We ran HISS on Pt2CoFe3 (space group P4/mmm) (remark: doubtful: it relaxed to a cell whose proportions differ from the given one's by over 8%) and found that its density of states within about 0.2 eV of the Fermi energy is 0.146 states/eV per atom, its spin polarization P close to the Fermi level is 34.33 % and its largest single-site spin moment (m_max) is 3.624 Bohr magnetons.
When MoSiN2 (space group P3m1) (in the unit cell of MoAlN2) is calculated with PBEsol, the density of states within about 0.2 eV of the Fermi energy is 0.177 states/eV per atom and the average electron speed at the Fermi level is 1.306 10⁵ m/s.
When Hf2AlN (space group P63/mmc) (on the lattice of Ti2AlN) is calculated with LDA, the density of states within about 0.2 eV of the Fermi energy is 0.321 states/eV per atom.
We ran HSE06 on InCr2B (space group P6_3/mmc) and found that its density of states within about 0.2 eV of the Fermi energy is 0.404 states/eV per atom, its spin polarization P close to the Fermi level is 52.33 % and its largest single-site spin moment (m_max) is 2.502 Bohr magnetons.
We ran PBEsol on CoRuY4 (space group I422) and found that its density of states within about 0.2 eV of the Fermi energy is 1.163 states/eV per atom, its polycrystalline shear modulus in the Voigt-Reuss-Hill approximation is 13.27 GPa, its Young's modulus E in the Hill approximation is 37.62 GPa, its elastic stiffness c11 is 127.9 GPa, its elastic stiffness c12 is 66.13 GPa and its elastic stiffness c13 is 45.60 GPa.
We ran LDA on 2H-gold (+1% [11-20] uniaxial strain) and found that its density of states within about 0.2 eV of the Fermi energy is 0.294 states/eV per atom and its average electron speed at the Fermi level is 12.95 10⁵ m/s.
We ran LDA on SnSc3O (space group Pm-3m) and found that its density of states within about 0.2 eV of the Fermi energy is 0.911 states/eV per atom, its polycrystalline shear modulus in the Voigt-Reuss-Hill approximation is 43.47 GPa, its Young's modulus E in the Hill approximation is 116.2 GPa, its elastic stiffness c11 is 161.5 GPa, its elastic stiffness c12 is 96.32 GPa and its elastic stiffness c44 is 52.69 GPa.
When In2CuPtTi2 (space group P-6m2) is calculated with BEEF-vdW, the density of states within about 0.2 eV of the Fermi energy is 0.862 states/eV per atom.
When V2NbTaC3 (space group R3m) is calculated with rev-vdW-DF2, the density of states within about 0.2 eV of the Fermi energy is 0.531 states/eV per atom.
We ran LDA on Mn4TiTa (space group F-43m) and found that its density of states within about 0.2 eV of the Fermi energy is 1.683 states/eV per atom and its largest single-site spin moment (m_max) is 0.000 Bohr magnetons.
We ran AM05 on Al7Ag2 (space group P-31m) (remark: doubtful) and found that its density of states within about 0.2 eV of the Fermi energy is 0.312 states/eV per atom.
When Cu3Te2 (space group P-3m1) is calculated with HSE06, the density of states within about 0.2 eV of the Fermi energy is 0.293 states/eV per atom.
When ZnNb3 (space group Pm-3m) is calculated with SCAN, the density of states within about 0.2 eV of the Fermi energy is 1.275 states/eV per atom.
When CoFeCrSi (space group F-43m) is calculated with optB86b-vdW (remark: doubtful), the density of states within about 0.2 eV of the Fermi energy is 1.063 states/eV per atom, the average electron speed at the Fermi level is 1.589 10⁵ m/s, the spin polarization P close to the Fermi level is 6.95 % and the largest single-site spin moment (m_max) is 2.185 Bohr magnetons.
When AlAu (space group P2_13) (in the unit cell of PtAl) is calculated with AM05, the density of states within about 0.2 eV of the Fermi energy is 0.177 states/eV per atom.
When Cu2Ni3 (space group R-3m) (at 8 GPa) is calculated with PBEsol, the density of states within about 0.2 eV of the Fermi energy is 1.124 states/eV per atom, the spin polarization P close to the Fermi level is -58.17 % and the largest single-site spin moment (m_max) is 0.501 Bohr magnetons.
We ran LDA on CuPtCaGe2 (space group I-4m2) and found that its density of states within about 0.2 eV of the Fermi energy is 0.461 states/eV per atom.
When Cu2Mo (space group R-3m) is calculated with r2SCAN, the density of states within about 0.2 eV of the Fermi energy is 0.613 states/eV per atom, the average electron speed at the Fermi level is 6.143 10⁵ m/s, the direction-averaged ωp is 7.532 eV, the basal-plane Drude plasma energy ħω_p is 7.763 eV, the ωp ∥ c is 7.047 eV and the (ρλ)_avg over directions is 6.589 10⁻¹⁶ Ω m².
When FeB (iron monoboride) (space group Pnma) (in the unit cell of VB) is calculated with PBEsol, the density of states within about 0.2 eV of the Fermi energy is 0.954 states/eV per atom, the spin polarization P close to the Fermi level is -40.77 % and the largest single-site spin moment (m_max) is 1.634 Bohr magnetons. Experiment gives unstrained FeB (Pnma) an ordered moment of 1.1 μB (for Fe, 4 K, magnetisation).
We ran HSE06 on AlCoSi (space group F-43m) and found that its density of states within about 0.2 eV of the Fermi energy is 0.456 states/eV per atom and its average electron speed at the Fermi level is 8.060 10⁵ m/s.
When GaFe7 (space group I4/mmm) (-1.5% (110) biaxial strain) is calculated with OFR2, the density of states within about 0.2 eV of the Fermi energy is 0.525 states/eV per atom, the spin polarization P close to the Fermi level is -14.51 % and the largest single-site spin moment (m_max) is 2.459 Bohr magnetons.
We ran r2SCAN on MoPt3Al2 (space group P4/mmm) (on the lattice of MoRu3Al2) and found that its density of states within about 0.2 eV of the Fermi energy is 0.528 states/eV per atom, its spin polarization P close to the Fermi level is 15.75 % and its largest single-site spin moment (m_max) is 0.384 Bohr magnetons.
When AlOsMn (space group P4/nmm) is calculated with LDA (VWN), the density of states within about 0.2 eV of the Fermi energy is 0.913 states/eV per atom.
When TiSe2 (space group R3m) is calculated with GFN1-xTB (tight binding) (remark: doubtful: it relaxed to a cell whose proportions differ from the given one's by over 8%), the density of states within about 0.2 eV of the Fermi energy is 1.720 states/eV per atom and the average electron speed at the Fermi level is 0.596 10⁵ m/s.
When Cd2RuZr3 (space group P4/mmm) is calculated with HSE06, the density of states within about 0.2 eV of the Fermi energy is 0.469 states/eV per atom.
When HfCaN2 (space group R-3m) is calculated with r2SCAN, the density of states within about 0.2 eV of the Fermi energy is 0.478 states/eV per atom and the average electron speed at the Fermi level is 3.079 10⁵ m/s.
When VC (space group Cmcm) (on the lattice of VB) is calculated with WC, the density of states within about 0.2 eV of the Fermi energy is 0.770 states/eV per atom and the average electron speed at the Fermi level is 3.675 10⁵ m/s.
We ran BEEF-vdW on ZnP2 (space group P63/mmc) (remark: doubtful) and found that its density of states within about 0.2 eV of the Fermi energy is 0.380 states/eV per atom.
We ran LDA on LaZn3Si (space group P4mm) and found that its density of states within about 0.2 eV of the Fermi energy is 0.337 states/eV per atom.
When AlGaSc (space group P4/nmm) is calculated with PBEsol, the density of states within about 0.2 eV of the Fermi energy is 0.650 states/eV per atom, the polycrystalline shear modulus in the Voigt-Reuss-Hill approximation is 51.72 GPa, the Young's modulus E in the Hill approximation is 129.8 GPa, the elastic stiffness c11 is 144.7 GPa, the elastic stiffness c12 is 72.90 GPa and the elastic stiffness c13 is 42.63 GPa.
We ran PBEsol on PbGe3Si6 (space group Imm2) and found that its density of states within about 0.2 eV of the Fermi energy is 0.109 states/eV per atom, its polycrystalline shear modulus in the Voigt-Reuss-Hill approximation is 41.24 GPa, its Young's modulus E in the Hill approximation is 104.6 GPa, its Poisson's ratio from the Hill-averaged bulk and shear moduli is 0.268, its isotropic aggregate VP is 5.439 km s⁻¹ and its isotropic aggregate VS is 3.061 km s⁻¹.
When VNbTaSi6 (space group P2) is calculated with rev-vdW-DF2, the density of states within about 0.2 eV of the Fermi energy is 0.415 states/eV per atom.